First-principles data

crystal	symmetry	case	functional	result	observed
ordered PdGe0.5Si0.5	Pmn21, #31	ε_biax = -3% in the (010) plane	GGA-PBEsol	longest distance from Si to its first shell of neighbours 2.891 Å; strain normal to the (010) plane 3.692 %	-
Ni2PtPd	Pmmm	-	MACE-MPA-0 (machine-learned potential)	lowest optical phonon at the zone centre (negative if imaginary) 91.03 cm⁻¹	-
CoNiSi2Zr	I-4m2, #119	-	PET-OMat-S (machine-learned potential)	lowest optical phonon at the zone centre (negative if imaginary) 159.5 cm⁻¹	-
MoS8Sn2Ta	Pmm2, #25	ε_biax = -0.5% in the (010) plane	PBE+D3(BJ)	density of states within about 0.4 eV of the Fermi level 0.391 states/eV per atom; energy relative to the unstrained cell 0.470 meV/atom; mean in-plane stress, positive in tension -0.745 GPa	-
CN2V2W	Pm, #6	-	r²SCAN	mean distance from the V site to its first shell of neighbours 2.015 Å	-
Ta2O5 (tantala)	Pbam, #55	-	WC	volume 17 Å³ per atom	Ta2O5 (Pmmm): volume = 12.73 Å³/atom (diffraction)
InSe (indium monoselenide)	-	two-dimensional (2D) nanosheet, biaxially strained in plane by +1.5%	TPSS	electron affinity 4.6 eV	-
CrF12K4Pt	R-3m, #166	-	PW91	largest spin moment on one atom 1.884 μB	-